Calculated properties

crystal	space group	case	method	result	expt.
orthorhombic Fe<sub>2</sub>Co<sub>2</sub>PdNi<sub>3</sub>	Pmm2	+3% shear deformation between [100] and [010]	DFT (PBE)	average DOS within approximately ±0.2 eV of the Fermi level 0.730 states/eV per atom; spin polarisation of the electronic states near the Fermi level -56.79 %; highest spin moment of any atom 2.941 μB	-
cubic VIr<sub>3</sub>	Pm-3m	at the lattice parameters of TaIr<sub>3</sub>	DFT-LDA	average DOS within approximately ±0.2 eV of the Fermi level 0.614 states/eV per atom; average v<sub>F</sub> 4.410 10⁵ m/s	-
trigonal Si<sub>3</sub>Ge<sub>2</sub>Sn	P3m1	-	DFT (PBEsol)	average DOS within approximately ±0.2 eV of the Fermi level 0.066 states/eV per atom	-
cubic RbNbF<sub>3</sub>	Pm-3m	-	DFT (PBEsol)	average DOS within approximately ±0.2 eV of the Fermi level 1.220 states/eV per atom	-
monoclinic Co<sub>2</sub>NiAl<sub>4</sub>	Cm	-	DFT (PBEsol)	average DOS within approximately ±0.2 eV of the Fermi level 0.492 states/eV per atom; spin polarisation of the electronic states near the Fermi level -15.27 %; highest spin moment of any atom 0.397 μB	-
tetragonal NiMo	P4/mmm	-	DFT (PBE)	average DOS within approximately ±0.2 eV of the Fermi level 1.098 states/eV per atom; average v<sub>F</sub> 3.905 10⁵ m/s; Hill-averaged shear modulus G<sub>H</sub> 90.26 GPa; Hill-averaged Young's modulus 240.2 GPa	-
LuCoNiO4	R3m	-	DFT (PBE)	average DOS within approximately ±0.2 eV of the Fermi level 0.551 states/eV per atom; spin polarisation of the electronic states near the Fermi level -79.65 %	-
orthorhombic LaMnSi<sub>2</sub>	Cmcm	(100) biaxial strain, ε = -1%	DFT (PBEsol)	average DOS within approximately ±0.2 eV of the Fermi level 0.452 states/eV per atom; spin polarisation of the electronic states near the Fermi level -22.00 %; highest spin moment of any atom 1.819 μB; E(ε) − E(0) 2.340 meV atom⁻¹; avg. in-plane stress (+ = tension) -2.020 GPa	LaMnSi2 (Cmcm): ordered moment 2.07 μB (for Mn, give or take 0.19, at 2 K, by neutron diffraction, on a powder)
tetragonal PtNi<sub>3</sub>Al<sub>4</sub>	P4/mmm	-4.5% [110] uniaxial strain	DFT (PBEsol)	average DOS within approximately ±0.2 eV of the Fermi level 0.429 states/eV per atom; E(ε) − E(0) 12.32 meV atom⁻¹; σ<sub>uniaxial</sub> (tensile > 0) -6.941 GPa	-
tetragonal WSi2	I4/mmm	+2% uniaxial strain along [001]	r2SCAN meta-GGA	average DOS within approximately ±0.2 eV of the Fermi level 0.077 states/eV per atom	-
tetragonal Ti<sub>2</sub>HgN<sub>2</sub>	P4mm	at p = 10 GPa	r2SCAN meta-GGA	average DOS within approximately ±0.2 eV of the Fermi level 0.382 states/eV per atom	-
tetragonal Sn<sub>2</sub>CGe	P-4m2	-	revPBE	average DOS within approximately ±0.2 eV of the Fermi level 0.165 states/eV per atom; average v<sub>F</sub> 3.795 10⁵ m/s	-
tetragonal TaVSe<sub>5</sub>	I4mm	at p = 1 GPa	DFT (PBEsol)	average DOS within approximately ±0.2 eV of the Fermi level 0.649 states/eV per atom	-
rhombohedral PbRuP<sub>2</sub>	R3m	at p = 4 GPa	rSCAN	average DOS within approximately ±0.2 eV of the Fermi level 0.570 states/eV per atom; average v<sub>F</sub> 5.020 10⁵ m/s	-
hexagonal ScFeGe	P-62m	-	r2SCAN meta-GGA	average DOS within approximately ±0.2 eV of the Fermi level 0.513 states/eV per atom; spin polarisation of the electronic states near the Fermi level -18.21 %; highest spin moment of any atom 2.875 μB	ordered moment 0.53 μB (hexagonal Fe2P-type, single crystal, for Fe, 4 K, single-crystal neutron diffraction)
rhombohedral KTiSe<sub>2</sub>	R3m	(0001) biaxial strain, ε = -3%	AM05	average DOS within approximately ±0.2 eV of the Fermi level 0.640 states/eV per atom; average v<sub>F</sub> 2.991 10⁵ m/s; highest spin moment of any atom 0.000 μB	-